RhPd12Au3 (space group P4/mmm) by r2SCAN + spin-orbit coupling => orbital moment per Rh atom (M ∥ c) 0.142 Bohr magnetons, rhodium orbital moment m$_{orb}$ for S ∥ a 0.139 Bohr magnetons
hexagonal Ge1 Y1 Zn1 (space group P6$_3$/mmc, hexagonal), free holes by r2SCAN + spin-orbit coupling (remark: The undoped crystal's own electrons and holes change the coefficient by 10 μV/K or more up to 10²¹ per cm³ at 300 K, up to 10²¹ at 600 K and up to 10²¹ at 900 K, and the second set's often at heavier doping and lower temperature too. Those values, of which some even have their sign reversed, hang on the overlap, and on giving electrons and holes the same relaxation time. r2SCAN can close a real gap. HSE06 gives these bands no gap) => S at carrier concentration 1e+20 cm⁻³ and T = 600 K -15 uV/K
orthorhombic Al1 Ca1 Ir2 Y1 (space group Imm2, orthorhombic), Mössbauer hyperfine parameters of 193Ir by r²SCAN => electric quadrupole splitting at the iridium nucleus -6.47 mm/s, electric field gradient (EFG) V$_{zz}$ at iridium nuclei -41.1 ×10²¹ V/m², Ir quadrupolar asymmetry parameter η$_Q$ 0.35
monoclinic diindium triselenide (space group Cc, monoclinic) by r2SCAN+rVV10 => In RMS displacement per axis at 0 K 0.043 Å, Se RMS displacement per axis at 0 K 0.048 Å
orthorhombic Au1 Ir1 Zn2 (space group Cmmm, orthorhombic) by r²SCAN => electric field gradient (EFG) V$_{zz}$ at iridium nuclei 16.7 ×10²¹ V/m², Ir quadrupolar asymmetry parameter η$_Q$ 0.63, Ir quadrupolar coupling constant C$_Q$ (absolute value) 329 MHz, highest NQR transition frequency for Ir 175 MHz, electric field gradient (EFG) V$_{zz}$ at gold nuclei -25.2 ×10²¹ V/m², Au quadrupolar asymmetry parameter η$_Q$ 0.26
tetragonal Co2 Fe3 Rh1 (space group P4/mmm, tetragonal) by r2SCAN + spin-orbit coupling => MAE/V 0.089 MJ/m³, magnetocrystalline anisotropy (MCA) 0.0081 meV per magnetic atom, anisotropy field 0.099 T, dimensionless magnetic hardness (κ) 0.15, BH_max limit 170 kJ/m³
monoclinic As2 Se2 Te1 (space group C2/m, monoclinic), Sn$_{As}$ defect, site 4i at 0.12 0 0.43 by HSE (remark: further charges may be stable) => (-/+) CTL above the VBM 0.31 eV, (-/+) CTL below the CBM 0.68 eV
orthorhombic Ni2 Y2 Zr1 (space group Immm, orthorhombic) by r²SCAN => net magnetization 0.00 μB per atom
orthorhombic Cu1 Er1 Pb1 S3 (space group Cmcm, orthorhombic) by r²SCAN (remark: 4f levels left out) => calculated E$_g$ (with SOC) 1.41 eV, calculated minimum direct band gap with spin-orbit coupling 1.73 eV
tetragonal erbium orthovanadate (space group I4$_1$/amd, tetragonal) by r2SCAN0 => enthalpy of formation -3.34 eV per atom
trigonal Ag2 Ga1 In1 O4 (space group P-3m1, trigonal) by HSE06 + spin-orbit coupling => intrinsic a-axis conductivity per unit relaxation time (σ$_a$/τ) at T = 900 K 0.00030 ×10¹⁸ per Ω m s, intrinsic electrical conductivity in the c direction divided by the relaxation time at 900 K 0.00041 ×10¹⁸ per Ω m s
amorphous LaAlO3, interstitial Au by HSE (remark: this method missed its lab check; a learned potential made the glass; only 3 of 6 sites gave a value) => σ[ε$_{vert}$(+3→+2) − E$_{VBM}$] over sites 0.85 eV
La2Ir (space group Pnma), 193Ir Mössbauer spectrum by r²SCAN => electric quadrupole splitting at the iridium nucleus 1.25 mm/s, electric field gradient (EFG) V$_{zz}$ at iridium nuclei 7.68 ×10²¹ V/m², Ir quadrupolar asymmetry parameter η$_Q$ 0.58
hexagonal Ir3 Si1 Y2 (space group P6$_3$/mmc, hexagonal) by r²SCAN => electric field gradient (EFG) V$_{zz}$ at iridium nuclei -23.5 ×10²¹ V/m², Ir quadrupolar asymmetry parameter η$_Q$ 0.88, Ir quadrupolar coupling constant C$_Q$ (absolute value) 464 MHz, highest NQR transition frequency for Ir 260 MHz
K3VO3S (space group P21/m), S on O's site, site 2e at 0.69 0.25 0.52, in the growth that favours it most by r2SCAN with HSE06 band edges (remark: further charges may be stable) => formation energy E$_f$ of the defect with charge +2 for a Fermi level at the top of the valence band -0.64 eV, formation energy E$_f$ of the defect with charge +1 for a Fermi level at the top of the valence band -0.43 eV, formation energy E$_f$ of the defect with charge 0 for a Fermi level at the top of the valence band 0.38 eV
YbTe (space group Fm-3m), on the HSE06 structure by G0W0 from HSE06 => calculated bandgap energy 2.09 eV; vs observed: band gap = 1.7 eV (lower end of a quoted experimental range)
Sm6Co2Ga (space group Immm) by r²SCAN => enthalpy of formation -0.18 eV per atom
orthorhombic Bi1 In14 Mg1 (space group Amm2, orthorhombic) by r²SCAN => convex hull distance ΔE$_{hull}$ 53 meV atom⁻¹
Li2ScIO6 (space group R3), interstitial O by r2SCAN with HSE06 band edges => zero-phonon transition energy for electron capture by the q = +1 defect 3.11 eV, lattice reorganization energy λ (e⁻ capture, initial q = +1) 1.22 eV, average phonon energy ⟨ħω⟩ for electron trapping at a defect of charge +1 81 meV, lower bound on the HR factor for electron capture at charge +1 15.2, configuration-coordinate crossing-point barrier for electron capture by the +1 charge state 0.73 eV, emission maximum assuming radiative electron capture by a center of charge +1 1.89 eV
monoclinic Ba3 O40 Ti20 (space group C2/m, monoclinic) by r2SCAN+U shifted to the HSE06 gap => RI at 589 nm 1.63
a-SiO$_2$/LuTa interface by r²SCAN (remark: a learned potential made the glass; the effective work function missed its lab check) => ideal work of separation with unrelaxed surfaces 2.563 J m-2
orthorhombic Li1 Mo1 Np2 O8 (space group Cmmm, orthorhombic) by r²SCAN => calculated E$_g$ (with SOC) 0.14 eV
rhombohedral Mo2 O8 Pb1 Tl2 (space group R-3m, rhombohedral), free holes by HSE06 + spin-orbit coupling => largest ratio of power factor to scattering time at 300 K 26 ×10¹⁰ W/(m K² s), largest ratio of power factor to scattering time at 600 K 34 ×10¹⁰ W/(m K² s), largest ratio of power factor to scattering time at 900 K 37 ×10¹⁰ W/(m K² s)
rhombohedral Au1 Fe6 Pd12 (space group R-3, rhombohedral), Mössbauer hyperfine parameters of 197Au by r²SCAN => electric quadrupole splitting at the gold nucleus 0.31 mm/s, electric field gradient (EFG) V$_{zz}$ at gold nuclei 2.91 ×10²¹ V/m², Au quadrupolar asymmetry parameter η$_Q$ 0.00
monoclinic Al1 Cu2 Ga1 S2 Se2 (space group C2, monoclinic) by r²SCAN => polaronic hole mass 0.99 m0
hexagonal Fe1 Ge2 In3 La3 (space group P-62m, hexagonal) by r²SCAN => Ge 4p orbital occupancy per atom 2.8, barycentre of the filled part of the Ge 4p band referenced to the Fermi energy -2.15 eV
Si$_{0.78125}$Ge$_{0.09375}$Sn$_{0.125}$/Si$_{0.625}$Ge$_{0.25}$Sn$_{0.125}$ heterostructure, strained to Si$_{0.25}$Ge$_{0.75}$ (001) by HSE06 + spin-orbit coupling => conduction-band offset (Si$_{0.625}$Ge$_{0.25}$Sn$_{0.125}$ minus Si$_{0.78125}$Ge$_{0.09375}$Sn$_{0.125}$) 0.051 eV, calculated energy gap of Si$_{0.78125}$Ge$_{0.09375}$Sn$_{0.125}$ 0.900 eV
rhombohedral Co3 W1 Zr2 (space group R-3m, rhombohedral) by r2SCAN + spin-orbit coupling => MAE/V -0.061 MJ/m³, magnetocrystalline anisotropy (MCA) -0.012 meV per magnetic atom
trigonal Au1 Cu2 Pt3 (space group P-3m1, trigonal), Mössbauer hyperfine parameters of 197Au by r²SCAN => electric quadrupole splitting at the gold nucleus 0.27 mm/s, electric field gradient (EFG) V$_{zz}$ at gold nuclei 2.52 ×10²¹ V/m², Au quadrupolar asymmetry parameter η$_Q$ 0.00
tetragonal Ga1 Ir1 La2 Ni1 (space group P4/nmm, tetragonal), Mössbauer hyperfine parameters of 193Ir by r²SCAN => electric quadrupole splitting at the iridium nucleus 2.27 mm/s, electric field gradient (EFG) V$_{zz}$ at iridium nuclei 14.7 ×10²¹ V/m², Ir quadrupolar asymmetry parameter η$_Q$ 0.00
MgZn2-type SmRe$_2$ by r²SCAN => convex hull distance ΔE$_{hull}$ 0.0 meV atom⁻¹, E$_{form}$ (SOC) -0.112 eV per atom
cubic barium yttrium tantalate, K$_{Ba}$ defect, in the growth that favours it most by r2SCAN with HSE06 band edges (remark: The perfect crystal gains by a distortion that a defect or a carrier set off in another calculation, so it is probably unstable at 0 K, and these numbers are for the undistorted form) => formation energy (E$_F$ = E$_g$/2) -0.59 eV